formula, space group, case, method, atomic volume [Å3/atom], lab value
tetragonal Mg4SeTe3, "P-4m2, No. 115", -, PBEsol, 31, -
monoclinic Ge4N8PbSi, "C2/m, No. 12", -, PET-OMat-S (machine-learned potential), 11, -
rhombohedral BiSbTe3, "R3m, No. 160", +0.75% uniaxial strain along [11-20], LDA, 32, -
rhombohedral MgS5Zn4, "R3m, No. 160", -1.5% biaxial strain in the (0001) plane, PET-OMAD-S (machine-learned potential), 19, -
bixbyite La2O3, -, +0.8% biaxial strain in the (111) plane, r²SCAN, 19, unstrained La2O3 (Ia-3): volume = 18.62 Å³/atom (diffraction)
rhombohedral CuZn, "R-3m, No. 166", -, PBE+D3, 12, CuZn (Pm-3m): volume = 12.77 Å³/atom (diffraction)
altaite (PbTe), -, at 1.5 GPa, SevenNet-l3i5 (machine-learned potential), 34, PbTe (Fm-3m) at ambient pressure: volume = 33.73 Å³/atom (diffraction)
rhombohedral AsHTe3, "R-3, No. 148", at 2 GPa, vdW-DF, 25, -